DFT results

monoclinic CoFe8Pt3 (space group P2/m, #10); GGA-PBEsol; bulk modulus 192 GPa
hexagonal LiVTe2 (space group P63/mmc, #194), lattice parameters set to LiNbTe2 values; GGA-PBEsol; bulk modulus 42 GPa
orthorhombic Mn3Cu2Zn3 (space group Immm, #71); SevenNet-l3i5 (machine-learned potential); bulk modulus 114 GPa
orthorhombic Rh5Co (space group Cmmm, #65); SevenNet-0 (machine-learned potential); bulk modulus 253 GPa
monoclinic TaCuTe2 (space group P21/m, #11); PET-OMat-S (machine-learned potential); bulk modulus 70 GPa
fergusonite YNbO4; r²SCAN; bulk modulus 151 GPa
hexagonal TiCoGe (space group P63mc, #186); HSE; bulk modulus 176 GPa
ZnRh7 (space group Fm-3m); PET-MAD-S 1.6 (machine-learned potential); bulk modulus 231 GPa
tetragonal FeRu6Sb (space group P4/mmm, #123); PET-OMat-S (machine-learned potential); bulk modulus 208 GPa
CaB4O7 (space group Cmcm); r²SCAN; bulk modulus 197 GPa
trigonal Ga3Al3As2Sb4 (space group P3m1, #156); PET-OMat-S+D3(BJ) (machine-learned potential); bulk modulus 55 GPa
rhombohedral TiWCo9Cu (space group R3m, #160); EAM (force field); bulk modulus 164 GPa
CaY2O4 (space group Fd-3m), on the lattice of CaLa2O4; MACE-MPA-0+D3(BJ) (machine-learned potential); bulk modulus 53 GPa
cubic CrCo3 (space group Pm-3m, #221); GGA-PBEsol; bulk modulus 294 GPa
Mg2Al2S3Te2 (space group P-3m1); BEEF-vdW; bulk modulus 23 GPa
trigonal Rb2ReF6 (space group P-3m1, #164); GGA-PBEsol; bulk modulus 26 GPa
IrSnTe4 (space group P2/m); rev-vdW-DF2; bulk modulus 48 GPa
trigonal In2Al4As3Bi3 (space group P3m1, #156); PET-OMAD-S+D3(BJ) (machine-learned potential); bulk modulus 52 GPa
hexagonal CaAg2Ga3 (space group P6/mmm, #191); PET-OMAD-S (machine-learned potential); bulk modulus 68 GPa
tetragonal CsRbReO4 (space group I-4, #82); r²SCAN; bulk modulus 15 GPa
tetragonal SrAgGa3 (space group I4mm, #107); PET-OMat-S (machine-learned potential); bulk modulus 49 GPa
tetragonal Ti2Zr2O (space group P4/mmm, #123), lattice parameters set to Hf2Zr2O values; r²SCAN; bulk modulus 95 GPa
monoclinic ordered CdHf0.5Zr0.5N2 (space group P2/m, #10); GGA-PBEsol; bulk modulus 190 GPa
rutile SnO2 (space group P42/mnm); SevenNet-0 (machine-learned potential); bulk modulus 168 GPa [experimental value: bulk modulus = 212.3 GPa (rutile)]
cubic TiTaMoCo (space group F-43m, #216); HSE; bulk modulus 216 GPa
monoclinic MnCoFe2Ni2 (space group P2/m, #10); GGA-PBEsol; bulk modulus 226 GPa
orthorhombic Mg2FePN4 (space group Fmm2, #42); MACE-MPA-0 (machine-learned potential); bulk modulus 159 GPa
hexagonal Na3Sr3Sb2Bi (space group P-62m, #189); r²SCAN; bulk modulus 31 GPa
cubic Hf4O (space group Pm-3m, #221); MACE-MPA-0 (machine-learned potential); bulk modulus 142 GPa
CaAg6Ge2 (space group P4/mmm), on the lattice of CaAg6Sn2; r²SCAN; bulk modulus 43 GPa
rhombohedral InYPo2 (space group R-3m, #166); GGA-PBEsol; bulk modulus 33 GPa
rhombohedral HgS (space group R3m, #160); SOGGA; bulk modulus 62 GPa [experimental value: HgS (cinnabar, P3121): bulk modulus = 19.4 GPa (powder, compressibility data)]